Calculated properties

| crystal | space group | case | functional | bulk resistivity at room temperature [μΩ-cm] | experiment |
|---|---|---|---|---|---|
| hexagonal Ti₆Ga₂As | P-62m, No. 189 | - | r2SCAN | 48.1 | - |
| tetragonal MoIrNiZn | I-4m2, No. 119 | - | r2SCAN | 30.2 | - |
| LaNiCuSi2 | I-4m2 | - | r2SCAN | 14.3 | - |
| tetragonal TaNb₂Au₃ | P4/mmm, No. 123 | cell parameters taken from TaNb₂Rh₃ | PBEsol | 9.3 | - |
| rhombohedral TiAl₅ | R-3c, No. 167 | - | PBEsol | 36.3 | - |
| tetragonal RhCu₂Zn₄ | I4/mmm, No. 139 | - | r2SCAN | 19.5 | - |
| tetragonal yttrium monotelluride (YTe) | P4/nmm, No. 129 | - | r2SCAN | 50.6 | - |
| tetragonal Zn₃GaO₄ | I-42m, No. 121 | - | r2SCAN | 18.5 | - |
| cubic TiRe | Pm-3m, No. 221 | - | PBEsol | 5.5 | - |
| HfZrMoAu | P4mm | - | PBEsol | 25.0 | - |
| MgPdNiIn | F-43m | - | r2SCAN | 7.3 | - |
| TiPd3 | I4/mmm | - | PBEsol | 16.9 | - |
| trigonal CuPd | P3m1, No. 156 | - | PBEsol | 3.8 | CuPd (Pm-3m): resistivity 5.48 μΩ cm (polycrystal, 295 K, resistometry) |
| tetragonal SrCoSi | P4/nmm, No. 129 | - | r2SCAN | 17.7 | - |
| Ba2CaAl | P4mm | - | PBEsol | 84.6 | - |
| cubic Pt₇Cu | Fm-3m, No. 225 | - | PBEsol | 8.3 | - |